Calculated properties

[r²SCAN+rVV10] Al2SbTe4 (P4/nnc, #126) (remark: without LO-TO splitting): top optical phonon = 372 cm⁻¹
[r²SCAN+U] Ba3Mn2ZrO9 (P63/mmc) (remark: without LO-TO splitting): top optical phonon = 781 cm⁻¹
[r²SCAN+U] La2ZnNiO6 (R-3) (remark: without LO-TO splitting): top optical phonon = 659 cm⁻¹
[r2SCAN meta-GGA] Y3Ge4 (Cmcm, #63) (remark: has imaginary modes; without LO-TO splitting): top optical phonon = 222 cm⁻¹
[r²SCAN+rVV10] SnCuOS (P4/nmm, #129) (remark: has imaginary modes; without LO-TO splitting): top optical phonon = 604 cm⁻¹
[r²SCAN+rVV10] ZrAlBa2S5 (Cmc21, #36) (remark: has imaginary modes; without LO-TO splitting): top optical phonon = 504 cm⁻¹
[r2SCAN meta-GGA] SrMg2V2O8 (I41cd) (remark: without LO-TO splitting): top optical phonon = 954 cm⁻¹
[r2SCAN meta-GGA] inverse perovskite lithium barium hydride (remark: without LO-TO splitting): top optical phonon = 930 cm⁻¹
[r2SCAN meta-GGA] LaCaBaSbO6 (P-1, #2) (remark: without LO-TO splitting): top optical phonon = 704 cm⁻¹
[r2SCAN meta-GGA] TiSrTeO6 (P-31c, #163) (remark: without LO-TO splitting): top optical phonon = 712 cm⁻¹
[r2SCAN meta-GGA] ZnSm2BaO5 (Pnma, #62) (remark: without LO-TO splitting): top optical phonon = 586 cm⁻¹
[r2SCAN meta-GGA] Ti2CrAg2S6 (C2/m, #12) (remark: has imaginary modes; without LO-TO splitting): top optical phonon = 374 cm⁻¹
[r2SCAN meta-GGA] BaO2 (Pnma) (remark: without LO-TO splitting): top optical phonon = 931 cm⁻¹ [measured: BaO2 (I4/mmm): highest zone-centre phonon = 843 cm⁻¹ (powder, Raman)]
[r2SCAN meta-GGA] W7Ta (P4/mmm, #123) (remark: without LO-TO splitting): top optical phonon = 222 cm⁻¹
[r²SCAN+U] VMgLa2O6 (R-3, #148) (remark: has imaginary modes; without LO-TO splitting): top optical phonon = 728 cm⁻¹
[r2SCAN meta-GGA] PbTi(PO4)2 (C2/c) (remark: has imaginary modes; without LO-TO splitting): top optical phonon = 1164 cm⁻¹
[r2SCAN meta-GGA] In2TeO6 (Pnnm) (remark: without LO-TO splitting): top optical phonon = 746 cm⁻¹
[r2SCAN meta-GGA] η-Nb3Fe3N (Fd-3m) (remark: without LO-TO splitting): top optical phonon = 568 cm⁻¹
[r²SCAN+U] VTi2ScO6 (P1, #1) (remark: without LO-TO splitting): top optical phonon = 653 cm⁻¹
[r2SCAN meta-GGA] Li5NbO5 (C2/m) (remark: without LO-TO splitting): top optical phonon = 737 cm⁻¹
[PBEsol+U] Cu3O2(BO3) (P21/c) (remark: without LO-TO splitting): top optical phonon = 1302 cm⁻¹
[r²SCAN+rVV10] GeAsP (C2, #5) (remark: without LO-TO splitting): top optical phonon = 379 cm⁻¹
[r2SCAN meta-GGA] MoGd2O6 (C2/c, #15) (remark: without LO-TO splitting): top optical phonon = 867 cm⁻¹
[r2SCAN meta-GGA] CaAgInF6 (P42nm) (remark: without LO-TO splitting): top optical phonon = 527 cm⁻¹